ScMoN₃ (Cmcm), fixed YMoN₃ cell
functional: r2SCAN meta-GGA
remark: without LO-TO splitting
highest zone-center phonon: 875 cm-1

RbAlTe2 (I4/mcm)
functional: DFT (PBEsol)
electron effective mass: 0.34 m_e

lithium orthophosphate (I4̄2m)
functional: AM05
volume: 9.9 Å³/atom
expt.: Li3PO4 (Pnma): volume = 9.85 Å³/atom (diffraction)

AuIn (C2/m)
functional: DFT (PBEsol)
density: 11.91 g/cm³
mean distance to the nearest neighbour: 2.817 Å
lattice constant a: 6.183 Å
lattice constant b: 3.777 Å
lattice constant c: 4.205 Å
β of the conventional cell: 117.7 °

LuScNb₂O₈ (I4̄m2)
functional: HSE06 hybrid DFT
volume: 13.5 Å³/atom

Sc₂TaNbO₈ (P2)
functional: AM05
electron effective mass: 1.95 m_e

copper(I) chromite (Cmcm), -1.5% uniaxial deformation along [100]
functional: DFT-LDA
magnetic moment: 0.00 μB/atom

Hf2VCN2 (Imm2)
functional: SevenNet-l3i5 (machine-learned potential)
remark: not the ground state; without LO-TO splitting
highest zone-center phonon: 588 cm-1

CsRbKAt₃ (C2/m)
functional: r2SCAN+SOC
remark: doubtful: it includes the strain energy of another functional's geometry
formation energy: -1.44 eV/atom

Ti₂Nb₂C₃ (I4/mmm), fixed Ti₂W₂C₃ cell
functional: LAK
density of states within about 0.2 eV of the Fermi level: 0.510 states/eV per atom

copper indium selenide (P4̄m2), biaxial ε∥ = +1.5%, (001) plane
functional: PET-OMAD-S+D3(BJ) (machine-learned potential)
volume: 23.5 Å³/atom
expt.: unstrained CuInSe2 (I-42d): volume = 24.29 Å³/atom (diffraction)

LiCa₄Al₃N₆ (Im3̄m)
functional: SevenNet-0 (machine-learned potential)
bulk modulus: 40 GPa

Si₂GeGa (Cm)
functional: r2SCAN meta-GGA
resistivity at 300 K: 29.8 μΩ cm

SnHfO₄ (Pmmm)
functional: HSE06 hybrid DFT
density: 8.113 g/cm³
mean distance to the nearest neighbour: 2.071 Å
lattice constant a: 3.203 Å
lattice constant b: 6.792 Å
lattice constant c: 6.798 Å
mean distance from the Hf site to its 6 nearest neighbours: 2.081 Å

TiTa2Mo6 (P-31m)
functional: r2SCAN meta-GGA
formation energy: -0.12 eV/atom

V6Mo3MnCr2 (Cmmm)
functional: r2SCAN meta-GGA
longitudinal speed of sound in a polycrystal: 6.506 km/s
transverse speed of sound in a polycrystal: 3.036 km/s
elastic Debye temperature: 430.9 K

LuTiGe (P4/nmm)
functional: DFT-LDA
formation energy: -0.75 eV/atom

Ge₂Y₂S₅ (P3̄m1)
functional: r2SCAN+rVV10
volume: 22.9 Å³/atom

D03 Fe₃Ga (Fm3̄m)
functional: WC
magnetic moment: 1.54 μB/atom

MgSc2Cd (Fm-3m), on the lattice of MgSc2In
functional: r2SCAN meta-GGA
density of states within about 0.2 eV of the Fermi level: 0.971 states/eV per atom
mean Fermi velocity: 2.619 10⁵ m/s
Drude plasma energy (mean over directions): 2.816 eV
resistivity times mean free path, ρλ (mean over directions): 18.58 10⁻¹⁶ Ω m²

bismuth orthotantalate (I4₁/a)
functional: r2SCAN+D3(BJ)-ATM
formation energy: -2.38 eV/atom

Ba₂AlIn₃O₈ (P3)
functional: r2SCAN meta-GGA
hole mass (harmonic mean over directions): 1.014 m_e
highest zone-centre vibration of the computed cell: 909.3 cm⁻¹

lutetium disilicate (P2₁/c)
functional: DFT (PBEsol)
lowest optical phonon at the zone centre (negative if imaginary): 54.61 cm⁻¹
mean electronic relative permittivity: 3.365
long-wavelength refractive index (mean over directions): 1.834
expt.: Lu2Si2O7 (C2/m): refractive index = 1.74 (Ce-doped)

La₂Sc₃P₄As (Imm2)
functional: SCAN
density of states within about 0.2 eV of the Fermi level: 0.082 states/eV per atom